Computed values

r2SCAN meta-GGA predicts that orthorhombic Hf2SnGeO8 [Cmmm, orthorhombic] (+1.5% (010) biaxial strain) has a hole mass (harmonic mean over directions) of 1.755 m_e. GGA-PBEsol gives rock-salt InN a Poisson's ratio (Hill average) of 0.255, a longitudinal speed of sound in a polycrystal of 6.122 km/s, a transverse speed of sound in a polycrystal of 3.510 km/s and an elastic Debye temperature of 499.3 K. In the lab, InN (P63mc) shows a Debye temperature of 660 K (calorimetric, fit over narrow temperature range, heat capacity Debye fit). GGA-PBEsol predicts that monoclinic Al2B3N5 [C2, monoclinic] has a shortest distance from Al to its first shell of neighbours of 1.838 Å and a longest distance from Al to its first shell of neighbours of 1.865 Å. GGA-PBEsol gives Ti3P-type Nb3Si [P42/n] a density of states within about 0.4 eV of the Fermi level of 0.700 states/eV per atom. MACE-MPA-0 (machine-learned potential) predicts that tetragonal Sr2HfRuO6 [I4/m, tetragonal] (+2% equibiaxial strain in (100), other strain components zero) has an energy relative to the unstrained cell of 11.86 meV/atom and a mean in-plane stress, positive in tension of 6.888 GPa. SevenNet-0 (machine-learned potential) predicts that CaYPS [P4/mmm] has a volume of 23.0 Å³ per atom. GGA-PBEsol gives La2O3 [P6/mmm] (started as P321) a formation energy of -3.27 eV per atom. In the lab, La2O3 (hexagonal, P-3m1) shows a formation enthalpy of -428.7 kcal/mol (298.15 K). PW91 gives NaBiS2 [R-3m] (at 3 GPa) a calculated band gap of 1.51 eV. Measurements on NaBiS2 (alloy, Fm-3m) find a band gap of 1.4 eV (nanostructure, optical absorption). HSE06@PBE gives Y2O3 [R-3c] (on the lattice of In2O3) a calculated smallest direct gap of 6.766 eV. As measured, unstrained Y2O3 (Ia-3) has an optical gap of 5.61 eV (polycrystal, Tauc analysis of the UV absorption edge). GGA-PBE gives ScInN2 [Cm] (remark: doubtful) a hole mass (harmonic mean over directions) of 0.506 m_e. vdW-DF-cx gives tetragonal Re2AuGa [P4/mmm, tetragonal] a density of states within about 0.2 eV of the Fermi level of 0.755 states/eV per atom and a mean Fermi velocity of 4.680 10⁵ m/s. PBE+D4 predicts that Mg3CdF8 [Cmmm] (+1.5% uniaxial strain along [100]) has a calculated smallest direct gap of 5.317 eV.